Calculated properties

HSE06 predicts that In3Ga2AsSb4 (space group R3m) (uniaxial strain ∥ [0001]: -1.5%) has a computed band gap E_g of 0.20 eV.

WC gives IrRh3P4S4 (space group R3) (remark: doubtful: it includes the strain energy of another functional's geometry) an IrPS–RhPS mixing energy (P213 endmembers as reference) of -0.453 meV/atom.

HSE06+D3(BJ) gives Y5N4 (space group R-3m) a DOS within ~0.2 eV of E_F of 0.252 states/eV per atom.

r²SCAN gives Na2AgAsSe4 (space group I-4) a mean atomic volume of 26.5 Å³ per atom.

PBEsol predicts that CaSn2 (space group Cmcm) has a theoretical density of 5.790 g/cm³, a mean distance to the closest neighbouring atom of 3.147 Å, a unit-cell parameter a of 4.678 Å, a cell length b of 15.72 Å, a unit-cell parameter c of 4.329 Å and a Sn-site bond distance averaged over the first neighbor shell of 3.220 Å.

PET-OMat-S (machine-learned potential) predicts that Pd7Cu (space group Fm-3m) has a longitudinal sound velocity v_l (polycrystalline) of 4.227 km/s, an aggregate shear-wave velocity V_S of 1.852 km/s and a Debye temperature from elastic constants of 252.9 K.

r²SCAN predicts that KLu2F7 (space group Cmmm) has an enthalpy of formation of -4.13 eV/atom.

r²SCAN gives Ac4N2Se2O (space group Cm) a bulk modulus K of 50 GPa.

LDA gives Zr4CoNi (space group I422) a DOS within ~0.4 eV of E_F of 1.214 states/eV per atom.

AK13 gives In5PAs3Sb (space group Imm2) a conduction-band effective mass of 0.05 m_e.

LDA gives cubic Na3Sb (space group Fm-3m) (+1.5% biaxial strain in the (001) plane) a mean atomic volume of 24.5 Å³ per atom. As measured, unstrained Na3Sb (P63/mmc) has a volume of 29.48 Å³/atom (diffraction).

EAM (force field) gives Ta4Mo5 (space group P-3m1) a lowest ω_opt(Γ) (< 0 if imaginary) of 91.50 cm-1.

r²SCAN predicts that CaFeRuGe2 (space group I-4m2) has a mean atomic volume of 17.4 Å³ per atom.

AM05 gives CaCuAs (space group P63/mmc) a mean atomic volume of 19.6 Å³ per atom.

r2SCAN-L predicts that Nb4VCrC2N4 (space group Cm) ((100) in-plane biaxial strain of +3%) has a DOS within ~0.4 eV of E_F of 0.419 states/eV per atom.

vdW-DF2 gives SnHgSe2 (space group P63mc) a conduction-band effective mass of 1.20 m_e.